We ran DFT-PBEsol on hcp yttrium (#194) (at 4 GPa) and found that its lattice constant a is 3.482 Å, its lattice constant c is 5.461 Å, its density is 5.148 g/cm³, its mean distance to the nearest neighbour is 3.391 Å, its shortest distance from Y to its first shell of neighbours is 3.391 Å and its longest distance from Y to its first shell of neighbours is 3.482 Å. When Y (α, P63/mmc) at ambient pressure is measured, the density is 4.5 g/cm³ (300 K). When Y (α, hcp, P63/mmc) at ambient pressure is measured, a = 3.647, c = 5.731 Å.
When Al$_{3}$InAs$_{4}$ (#160) is calculated with DFT-PBEsol, the lattice constant a is 4.088 Å, the lattice constant c is 40.09 Å, the density is 4.255 g/cm³ and the mean distance to the nearest neighbour is 2.475 Å.
When Bi$_{2}$YO$_{4}$Cl (#123) is calculated with DFT-PBEsol, the lattice constant a is 3.849 Å, the lattice constant c is 8.827 Å, the density is 7.698 g/cm³ and the mean distance to the nearest neighbour is 2.383 Å. In experiments on it, a = 3.849, c = 8.885 Å (powder X-ray diffraction).
When ZnHgSeTe (#25) is calculated with DFT-PBEsol, the lattice constant a is 4.274 Å, the lattice constant b is 4.327 Å, the lattice constant c is 6.115 Å, the density is 6.940 g/cm³ and the mean distance to the nearest neighbour is 2.569 Å.
When AlIn$_{2}$N$_{3}$ (#164) (uniaxial [0001] strain of -2.4%) is calculated with DFT-PBEsol, the lattice constant a is 3.164 Å, the lattice constant c is 7.611 Å, the density is 7.517 g/cm³, the mean distance to the nearest neighbour is 2.193 Å, the shortest distance from N to its first shell of neighbours is 2.117 Å and the longest distance from N to its first shell of neighbours is 2.296 Å.
When InBNP (#160) is calculated with DFT-PBEsol, the lattice constant a is 3.359 Å, the lattice constant c is 16.87 Å, the density is 5.155 g/cm³ and the mean distance to the nearest neighbour is 1.810 Å.
When MoPt (Pmma) (+2.25% biaxial strain in the (010) plane) is calculated with DFT-PBEsol, the lattice constant a is 4.554 Å, the lattice constant b is 2.689 Å, the lattice constant c is 5.023 Å, the density is 15.71 g/cm³, the mean distance to the nearest neighbour is 2.689 Å and the shortest distance from Pt to its first shell of neighbours is 2.689 Å. Measurements on MoPt (Pmma) find a = 4.475, b = 2.729, c = 4.914 Å (on the paper's own axes). Measurements on unstrained MoPt (phase not stated) find a density of 15.7 g/cm³ (approximate).
We ran DFT-PBEsol on Al$_{3}$Cu (#65) and found that its lattice constant a is 5.444 Å, its lattice constant b is 7.767 Å, its lattice constant c is 2.782 Å, its density is 4.080 g/cm³ and its mean distance to the nearest neighbour is 2.722 Å.
We ran DFT-PBEsol on cubic strontium fluoride (at 20 GPa) and found that its lattice constant a is 5.417 Å, its density is 5.248 g/cm³, its mean distance to the nearest neighbour is 2.346 Å, its shortest distance from F to its first shell of neighbours is 2.346 Å, its longest distance from F to its first shell of neighbours is 2.346 Å and its change in volume is -16.41 %. As measured, SrF2 (Fm-3m) at ambient pressure has a density of 4.24 g/cm³ (293 K). As measured, SrF2 (cubic, Fm-3m) at ambient pressure has a = 5.8 Å (300 K).
When ZnMgSe$_{2}$ (#156) is calculated with DFT-PBEsol, the lattice constant a is 4.081 Å, the lattice constant c is 6.707 Å, the density is 4.251 g/cm³ and the mean distance to the nearest neighbour is 2.472 Å.
We ran DFT-PBEsol on wurtzite ZnO (P63mc) (at 8 GPa) and found that its lattice constant a is 3.185 Å, its lattice constant c is 5.140 Å, its density is 5.985 g/cm³, its mean distance to the nearest neighbour is 1.941 Å, its shortest distance from Zn to its first shell of neighbours is 1.941 Å and its longest distance from Zn to its first shell of neighbours is 1.948 Å. Measurements on ZnO (wurtzite, P63mc) at ambient pressure find a = 3.25, c = 5.206 Å (powder, biosynthesised at pH 12, crystallite size about 15 nm, X-ray diffraction). Measurements on ZnO (zincite, P63mc) at ambient pressure find a density of 5.6 g/cm³.
When rock-salt hafnium carbide (at 8 GPa) is calculated with DFT-PBEsol, the lattice constant a is 4.560 Å, the density is 13.34 g/cm³, the mean distance to the nearest neighbour is 2.280 Å, the shortest distance from Hf to its first shell of neighbours is 2.280 Å, the longest distance from Hf to its first shell of neighbours is 2.280 Å and the change in volume is -2.992 %. Measurements on HfC (B1 (NaCl), Fm-3m) at ambient pressure find a = 4.636 Å (MC_x). Measurements on HfC (Fm-3m) at ambient pressure find a density of 12.6 g/cm³ (298 K).
When AlSc$_{2}$N$_{3}$ (#139) is calculated with DFT (r2SCAN), the lattice constant a is 3.119 Å, the lattice constant c is 13.01 Å, the density is 4.170 g/cm³ and the mean distance to the nearest neighbour is 2.087 Å.
When Al$_{5}$PtW$_{2}$ (#123) is calculated with DFT-PBEsol, the lattice constant a is 3.835 Å, the lattice constant c is 8.151 Å, the density is 9.662 g/cm³ and the mean distance to the nearest neighbour is 2.712 Å.
We ran DFT (r2SCAN) on B1 cadmium oxide (at 2 GPa) and found that its lattice constant a is 4.686 Å, its density is 8.292 g/cm³, its mean distance to the nearest neighbour is 2.343 Å, its shortest distance from Cd to its first shell of neighbours is 2.343 Å, its longest distance from Cd to its first shell of neighbours is 2.343 Å and its change in volume is -1.297 %. Experiment gives CdO (Fm-3m) at ambient pressure a = 4.695 Å (298 K) and a density of 8.15 g/cm³ (293 K, crystalline).
We ran DFT-PBEsol on AlBN$_{2}$ (#115) (under biaxial strain of -2% in the (110) plane) and found that its lattice constant a is 2.794 Å, its lattice constant c is 4.046 Å, its density is 3.463 g/cm³, its mean distance to the nearest neighbour is 1.681 Å, its shortest distance from Al to its first shell of neighbours is 1.827 Å and its longest distance from Al to its first shell of neighbours is 1.827 Å.
When AlB2-type HfB2 (P6/mmm) (-1.6% uniaxial strain along [0001]) is calculated with DFT-PBEsol, the lattice constant a is 3.137 Å, the lattice constant c is 3.393 Å, the density is 11.49 g/cm³, the mean distance to the nearest neighbour is 2.035 Å, the shortest distance from B to its first shell of neighbours is 1.811 Å and the longest distance from B to its first shell of neighbours is 1.811 Å. Measurements on unstrained HfB2 (AlB2 type, P6/mmm) find a = 3.137, c = 3.468 Å (polycrystal, X-ray diffraction). Measurements on unstrained HfB2 (P6/mmm) find a density of 11.2 g/cm³ (ceramic, bulk density).
When nordenskiöldine (CaB$_{2}$SnO$_{6}$) is calculated with DFT-PBEsol, the lattice constant a is 4.877 Å, the lattice constant c is 16.06 Å, the density is 4.163 g/cm³ and the mean distance to the nearest neighbour is 1.549 Å. In experiments on it, a = 4.862, c = 15.95 Å (nordenskiöldine, dolomite type, X-ray powder diffraction) and the density is 4.2 g/cm³ (nordenskiöldine, dolomite type, natural mineral).
We ran DFT-PBEsol on SiGe (#44) and found that its lattice constant a is 3.917 Å, its lattice constant b is 6.775 Å, its lattice constant c is 6.781 Å, its density is 3.717 g/cm³ and its mean distance to the nearest neighbour is 2.378 Å.
We ran DFT-PBEsol on magnesium oxide (MgO) (at 4.5 GPa) and found that its lattice constant a is 4.179 Å, its density is 3.669 g/cm³, its mean distance to the nearest neighbour is 2.089 Å, its shortest distance from O to its first shell of neighbours is 2.089 Å, its longest distance from O to its first shell of neighbours is 2.089 Å and its change in volume is -2.666 %. When MgO (periclase, cubic, Fm-3m) at ambient pressure is measured, the density is 3.6 g/cm³. When MgO (rock salt, Fm-3m) at ambient pressure is measured, a = 4.2 Å (powder XRD).
When fcc Ir (Fm-3m) is calculated with DFT-PBEsol, the lattice constant a is 3.834 Å, the density is 22.65 g/cm³, the mean distance to the nearest neighbour is 2.711 Å, the shortest distance from Ir to its first shell of neighbours is 2.711 Å and the longest distance from Ir to its first shell of neighbours is 2.711 Å. In experiments on it, a = 3.839 Å (293 K) and the density is 22420 kg/m³ (fcc, 290 K).
When AgInTe2 (I-42d) is calculated with DFT-PBEsol, the lattice constant a is 6.430 Å, the lattice constant c is 12.77 Å, the density is 6.014 g/cm³, the mean distance to the nearest neighbour is 2.761 Å and the mean distance from Ag to its 4 nearest neighbours is 2.745 Å. Experimentally, it has a = 6.42, c = 12.59 Å (chalcopyrite, 298 K) and a density of 6.12 g/cm³ (chalcopyrite, X-ray).
We ran DFT-PBEsol on InScN$_{2}$ (#156) and found that its lattice constant a is 3.530 Å, its lattice constant c is 5.448 Å, its density is 5.305 g/cm³ and its mean distance to the nearest neighbour is 2.107 Å.
We ran DFT (r2SCAN) on cuprite-type silver oxide and found that its lattice constant a is 4.754 Å, its density is 7.164 g/cm³, its mean distance to the nearest neighbour is 2.058 Å, its shortest distance from Ag to its first shell of neighbours is 2.058 Å and its longest distance from Ag to its first shell of neighbours is 2.058 Å. Experiment gives it a = 4.72 Å (cuprite) and a density of 7.22 g/cm³ (cubic, 298 K).
When L12 scandium trialuminide is calculated with DFT-PBEsol, the lattice constant a is 4.073 Å, the density is 3.095 g/cm³ and the mean distance to the nearest neighbour is 2.880 Å. In the lab, ScAl3 (Pm-3m) shows a = 4.103 Å (L12 ordered cubic, 300 K) and a density of 3.032 g/cm³ (X-ray density).
We ran DFT-PBEsol on rutile GeO2 (P42/mnm) (+1.5% biaxial strain in the (001) plane) and found that its lattice constant a is 4.497 Å, its lattice constant c is 2.860 Å, its density is 6.008 g/cm³, its mean distance to the nearest neighbour is 1.882 Å, its shortest distance from O to its first shell of neighbours is 1.882 Å and its longest distance from O to its first shell of neighbours is 1.956 Å. Experimentally, unstrained GeO2 (tetragonal, P42/mnm) has a = 4.4, c = 2.9 Å. Experimentally, unstrained GeO2 (α, tetragonal, P42/mnm) has a density of 6.239 g/cm³ (293 K).
We ran DFT-PBEsol on InTe (Fm-3m) and found that its lattice constant a is 6.161 Å, its density is 6.885 g/cm³ and its mean distance to the nearest neighbour is 3.081 Å. Measurements on it find a = 6.177 Å (298 K). Measurements on InTe (I4/mcm) find a density of 6.29 g/cm³ (298 K).
When Li2AuGa (F-43m) is calculated with DFT-PBEsol, the lattice constant a is 6.139 Å, the density is 8.055 g/cm³ and the mean distance to the nearest neighbour is 2.658 Å. Measurements on Li2AuGa (F-43m) find a = 6.188 Å.
When SiSn (P-6m2) is calculated with DFT (r2SCAN), the lattice constant a is 4.232 Å, the lattice constant c is 6.994 Å, the density is 4.494 g/cm³, the mean distance to the nearest neighbour is 2.485 Å, the shortest distance from Sn to its first shell of neighbours is 2.602 Å and the longest distance from Sn to its first shell of neighbours is 2.839 Å.
We ran DFT-PBEsol on titanium trialuminide (TiAl$_{3}$) (#69) and found that its lattice constant a is 5.395 Å, its lattice constant b is 5.400 Å, its lattice constant c is 8.552 Å, its density is 3.434 g/cm³, its mean distance to the nearest neighbour is 2.698 Å and its mean distance from Ti to its 12 nearest neighbours is 2.810 Å. In experiments on TiAl3 (I4/mmm), the density is 3.3 g/cm³.
When Pb$_{3}$La (#221) (at 2 GPa) is calculated with DFT-PBEsol, the lattice constant a is 4.827 Å, the density is 11.23 g/cm³, the mean distance to the nearest neighbour is 3.413 Å, the shortest distance from Pb to its first shell of neighbours is 3.413 Å, the longest distance from Pb to its first shell of neighbours is 3.413 Å and the change in volume is -3.300 %. In experiments on Pb3La (Pm-3m) at ambient pressure, a = 4.941 Å (diffraction).
We ran DFT-PBEsol on GaBP$_{2}$ (#115) and found that its lattice constant a is 3.472 Å, its lattice constant c is 5.132 Å, its density is 3.824 g/cm³, its mean distance to the nearest neighbour is 2.103 Å, its shortest distance from B to its first shell of neighbours is 2.041 Å and its longest distance from B to its first shell of neighbours is 2.041 Å.